DFT results

Crystal	Space group	Functional	Remark	Result	expt.
rhombohedral tungsten sulfoselenide	R3m, No. 160	r2SCAN+D4	-	total magnetic moment per atom 0.0 μB per atom	-
monoclinic NiS₃	P2₁, No. 4	GGA-PBE	-	average volume per atom 25 Å³ per atom	-
monoclinic La₃SbSe₃	C2, No. 5	HSEsol	-	calculated band-gap energy 0.7 eV	-
monoclinic NbO₅V	Cm, No. 8	r2SCAN meta-GGA	-	total magnetic moment per atom 0.0 μB per atom	-
cubic AlLiNi₂	Fm3̄m, No. 225	GGA-PBE	-	average volume per atom 12 Å³ per atom	-
orthorhombic AgBaO₅Ru	Imma, No. 74	r2SCAN meta-GGA	-	density 6.23 g cm⁻³; energy relative to the most stable decomposition products 19 meV/atom; cohesive energy (E_coh) 4.56 eV atom⁻¹; total DOS at the Fermi energy 0.19 per eV per atom	-
tetragonal BiCuNdO₄	I4mm, No. 107	vdW-DF3-opt2	4f moments left out; the magnetic order is undecided	total magnetic moment per atom 0.0 μB per atom	-
orthorhombic Be₃F₄O	Ima2, No. 46	HSE06 hybrid DFT	-	calculated direct gap E_g^dir 10.42 eV	-
monoclinic Rh₃Si₈Y₈	Pm, No. 6	r2SCAN meta-GGA	-	largest site-resolved magnetic moment 0.25 μB; volume magnetization μ_0M 0.06 T; absolute DOS spin polarization at E_F 31 %; energy of the lowest non-ferromagnetic order relative to the ferromagnetic state 7 meV per magnetic atom	-
rhombohedral B₄Os₂Re₅	R3̄m, No. 166	r2SCAN meta-GGA	-	density 17.64 g cm⁻³; cohesive energy (E_coh) 7.40 eV atom⁻¹; total DOS at the Fermi energy 0.409 per eV per atom	-
triclinic Fe₂O₆Rb₃	P1, No. 1	r2SCAN+U	-	largest site-resolved magnetic moment 3.06 μB; volume magnetization μ_0M 0.06 T; energy of the lowest non-ferromagnetic order relative to the ferromagnetic state -30 meV per magnetic atom	-
Si2ON2	I4/m	r2SCAN meta-GGA	-	electronic part of the relative permittivity at the r²SCAN level 2.97	-
YPaO4	C2/m	r2SCAN meta-GGA	-	average volume per atom 13 Å³ per atom	-
orthorhombic AgCs₂S₄Ta	F222, No. 22	r2SCAN+rVV10	-	average volume per atom 32 Å³ per atom	AgCs2S4Ta (Fddd): volume = 32.40 Å³/atom (diffraction)
rhombohedral AgBr₆Cs₂Ga	R3̄m, No. 166	r2SCAN+rVV10	-	density 4.82 g cm⁻³; energy relative to the most stable decomposition products 39 meV/atom; cohesive energy (E_coh) 2.98 eV atom⁻¹	-
orthorhombic tungsten(VI) dichloride dioxide	Pnma, No. 62	r2SCAN+rVV10	-	average volume per atom 21 Å³ per atom	-
Ca2LuN2	P63/mmc	r2SCAN meta-GGA	-	total magnetic moment per atom 0.0 μB per atom	-
monoclinic lanthanum tungsten nitride	C2/m, No. 12	HSE06 hybrid DFT	-	calculated direct gap E_g^dir 3.06 eV	LaWN3 (R3c): smallest direct gap = 2.2 eV (powder)
monoclinic BiHgLi₃S₄	Cm, No. 8	r2SCAN+rVV10	-	E_f -0.9 eV atom⁻¹	-
tetragonal LiO₄VY	P4/nmm, No. 129	r2SCAN+U	-	largest site-resolved magnetic moment 0.72 μB; volume magnetization μ_0M 0.00 T; energy of the lowest non-ferromagnetic order relative to the ferromagnetic state -35 meV per magnetic atom	-
K2Ag2GeSe4	P2/c	r2SCAN+rVV10	-	E_f -0.7 eV atom⁻¹	-
orthorhombic Au₂CaZn	Cmcm, No. 63	r2SCAN meta-GGA	-	calculated band-gap energy 0.0 eV	-
monoclinic CaGeMn₃O₈	Cm, No. 8	r2SCAN meta-GGA	-	E_f -2.2 eV atom⁻¹	-
cubic CoGeLiV	F4̄3m, No. 216	GGA-PBE	-	average volume per atom 12 Å³ per atom	-